According to GFN1-xTB (tight binding), zinc blende copper monobromide has a V/N of 24.5 Å3/atom. When it is measured, the volume is 23.09 Å³/atom (diffraction).
At the DFT-PBEsol level, NbTi$_{2}$CN$_{2}$ (Amm2) ((100) biaxial strain, ε$_{∥}$ = +1%, ε$_{⊥}$ = 0) shows a calculated band-gap energy of 0.00 eV.
At the DFT-PBE level, a 2D sheet of MoTaSe$_{4}$ shows a cell parameter a of 3.405 Å, a b of 5.907 Å, a nearest-neighbor distance averaged over all atoms of 2.568 Å, a z$_{max}$ − z$_{min}$ of the atomic positions of 3.351 Å, a d$_{min}$(Se–first shell) of 2.563 Å and a maximum distance from Se to its first-shell neighbors of 2.599 Å.
At the DFT-PBE level, Ti$_{3}$PbSr$_{2}$O$_{9}$ (P4/mmm) (at a pressure of 4 GPa) shows a V/N of 12.1 Å3/atom.
According to DFT-PBEsol, Li$_{9}$P$_{2}$N (R-3m) has a V/N of 16.3 Å3/atom.
At the DFT-PBE level, HfAl$_{2}$SrO$_{6}$ (P4/mmm) shows a θ$_{D}$ from the mean sound velocity of 669.2 K.
According to DFT-PBEsol, gamma-trigermanium tetranitride ((001) biaxial strain, ε$_{∥}$ = +1.5%, ε$_{⊥}$ = 0) has a nearest-neighbor distance averaged over all atoms of 1.943 Å, a d$_{min}$(N–first shell) of 1.921 Å and a maximum distance from N to its first-shell neighbors of 2.018 Å.
According to DFT-PBE, Ge3Si3N8 (C2) (-1% uniaxial strain along [100]) has a cell parameter a of 9.336 Å, a b of 6.723 Å, a c-axis lattice parameter of 6.586 Å, a ρ of 4.638 g/cc, a nearest-neighbor distance averaged over all atoms of 1.770 Å and a d$_{min}$(Ge–first shell) of 1.845 Å.
At the DFT-PBE level, In$_{3}$NPAs (Cm) (uniaxially strained by +0.8% along [001]) shows a cell parameter a of 13.46 Å, a b of 4.029 Å, a c-axis lattice parameter of 5.727 Å, a ρ of 5.485 g/cc, a nearest-neighbor distance averaged over all atoms of 2.348 Å and a d$_{min}$(P–first shell) of 2.556 Å.
According to HSE06@PBE, AlBiO$_{3}$ (R3m) (biaxial ε$_{∥}$ = -1.2%, (0001) plane) has a calculated direct band gap of 4.045 eV.
At the DFT-PBEsol level, Co$_{2}$Rh$_{2}$Ru$_{2}$TiTa (Pmmm) (biaxial ε$_{∥}$ = +1.2%, (001) plane) shows a cell parameter a of 3.734 Å, a b of 3.827 Å, a c-axis lattice parameter of 7.449 Å, a ρ of 11.77 g/cc, a nearest-neighbor distance averaged over all atoms of 2.629 Å and a d$_{min}$(Ta–first shell) of 2.657 Å.
At the SevenNet-l3i5 (machine-learned potential) level, Zn$_{2}$Co$_{3}$Fe$_{3}$C$_{2}$ (P4mm) (biaxial ε$_{∥}$ = +2%, (001) plane) shows a strain-induced change in total energy of 7.303 meV per atom and a mean in-plane stress σ$_{∥}$ (positive = tensile) of 5.329 GPa.
According to SevenNet-0 (machine-learned potential), GeSi$_{2}$O$_{6}$ (C222) has a V/N of 14.9 Å3/atom.
At the DFT-PBEsol level, AlMo (R-3m) shows an elastic stiffness coefficient c$_{44}$ of 45.89 GPa.
At the HSE06@PBE level, rock salt sodium fluoride (Fm-3m) shows a calculated band-gap energy of 8.53 eV. In experiments on it, the band gap is 11.6 eV (NaCl structure).
According to DFT-PBE, fluorite-type magnesium difluoride (Fm-3m) (at a pressure of 16 GPa) has a calculated band-gap energy of 7.01 eV. In the lab, MgF2 (P42/mnm) at ambient pressure shows a band gap of 12.2 eV.